Calculated properties

- LaNbO4 (P-4m2): vdW-DF2 calculated E_gap 1.39 eV [experiment: LaNbO4 (monoclinic fergusonite, C2/c): band gap = 4.35 eV (powder, UV-vis diffuse reflectance)]